Simulation summary

Within optB88-vdW, Zn₄S₃Te [Cm] is found to have a calculated VBM–CBM gap of 0.23 eV.

Within HSE06 hybrid DFT, a neutral N vacancy in Sc₈CN₃S₃ [R3̄m] (30-atom supercell, elemental reference states) (remark: doubtful: it includes the strain energy of another functional's geometry) is found to have an E_f of 4.42 eV.

Within HSE06 hybrid DFT, Ba2BiTaO6 [R-3] is found to have a calculated widest band gap in the vicinity of the Fermi level of 3.617 eV and a calculated gap between the highest occupied and lowest unoccupied levels of 3.617 eV. In experiments on Ba2BiTaO6 (R-3), the band gap is 3.2 eV (film, 40 nm, optical absorption).

A neutral O vacancy (next to 1 Mn, 1 Sb and 1 Sn) in MnSnSb2O8 [Cmmm] (24-atom cell) was studied in HSE06 hybrid DFT (remark: not the ground state), where its mean density of states in a window of roughly ±0.4 eV centred on E_F equals 0.028 states/eV per atom, its spin polarisation near the Fermi level equals 70.78 %, its total spin magnetic moment of the cell equals 10 Bohr magnetons and its maximum local spin moment equals 4.337 Bohr magnetons.

Within DFT (PBEsol), a (112̄0) slab of CaMgAu₄In₂ [R3̄m] (film thickness 4.8 Å) (remark: doubtful) is found to have a mean density of states in a window of roughly ±0.2 eV centred on E_F of 0.313 states/eV per atom.

Within r2SCAN meta-GGA, MoCo₂Al [P4/mmm] is found to have an enthalpy of formation of -0.19 eV atom⁻¹.

Ag2SnSTe2 [Cmc21] was studied in PET-OMat-S (machine-learned potential) (remark: without LO-TO splitting), where its highest phonon wavenumber at q = 0 (without LO–TO splitting) equals 263 cm-1.

LaPt₃Au [Imm2] was studied in optB88-vdW, where its mean density of states in a window of roughly ±0.4 eV centred on E_F equals 0.821 states/eV per atom.

Within DFT (PBEsol), V₄FeGe₃ [I4/mcm] is found to have a c13 of 97.36 GPa, a c33 of 372.7 GPa, a c44 of 83.81 GPa, a maximum local spin moment of 1.769 Bohr magnetons, a ν (Hill average) of 0.268 and a speed of sound (longitudinal, polycrystalline) of 6.625 km/s.

Within HSEsol, a (110) slab of M-type GdTaO₄ (film thickness 9.6 Å) is found to have a net spin moment of 1.17 μB/atom.

A neutral Ti-on-Sb antisite (next to 3 Ti and 3 Zr) in Zr3TiSb2As2 [P3m1] (32-atom cell) was studied in r2SCAN meta-GGA, where its avg. 1NN radial relaxation around the defect (+ outward, − inward) equals 0.116 Å and its maximum host-atom displacement equals 0.336 Å.

Within r2SCAN meta-GGA, the (110) surface of CoPt3Cu2 [Pmm2] (8.7 Å film) is found to have an E_vac − E_F of 5.27 eV.

Within HSE06 hybrid DFT, a (001) slab of CsLiCl₂ [P4/nmm] (film thickness 9.4 Å) is found to have a calculated direct band gap of 6.202 eV.

Within optB88-vdW, TiTa₂NbC₄ [P4/mmm] is found to have a mean density of states in a window of roughly ±0.4 eV centred on E_F of 0.327 states/eV per atom.

Within DFT (PBEsol), a Pb substitutional in Al [I4/mmm] (1 out of 36) is found to have a ΔE_sub of 1.40 eV.

A sheet of Sb3AsS6 [P21/m] (1 layer) was studied in rVV10, where its enthalpy of formation equals -0.24 eV atom⁻¹.